Simulation summary

Formula & Space group & System & observed & Method & Bulk modulus B [GPa] \\
\hline
potassium magnesium hydride K$_2$MgH$_4$ & I4/mmm, #139 & - & - & r2SCAN & 24 \\
potassium arsenide KAs & P2$_1$2$_1$2$_1$, #19 & - & - & r2SCAN+rVV10 & 20 \\
Li$_2$EuCd intermetallic & Fm$\bar{3}$m, #225 & - & - & r2SCAN & 24 \\
lutetium tungsten nitride LuW$_4$N & I4/mmm, #139 & - & - & r2SCAN & 271 \\
beryllium aluminum molybdenum oxide Be$_4$Al$_5$Mo$_3$O$_{16}$ & Pm, #6 & - & - & r2SCAN+U & 222 \\
URuSi & Pnma & no spin & - & r2SCAN & 192 \\
TlF (thallium monofluoride) & Pbcm, #57 & - & bulk modulus 19.1 GPa & r2SCAN+rVV10 & 23 \\
ThZrC2 & I41/amd & no spin & - & r2SCAN & 170 \\
Na$_2$CO$_3$ (disodium carbonate) & P$\bar{1}$, #2 & - & Na2CO3 (C2/m): bulk modulus 41 GPa (single crystal, 295 K, single-crystal X-ray diffraction in a diamond anvil cell) & PBE & 36 \\
Ag2ZnSe2 & P21 & - & - & r2SCAN+rVV10 & 63 \\
NaClF$_2$ & P3$_1$21, #152 & - & - & r2SCAN & 24 \\
cubic caesium calcium chloride & - & - & bulk modulus 25.3 GPa (cubic perovskite, 290 K, high-pressure neutron powder diffraction) & r2SCAN & 28 \\
LiBe2BO4 & I-42m & - & - & r2SCAN & 206 \\
BeB$_2$C$_2$ & P$\bar{4}$m2, #115 & - & - & PBE & 281 \\
SmZn3 & Cmcm & - & - & PBE & 66 \\
NiPtSi & Pnma & - & - & r2SCAN & 219 \\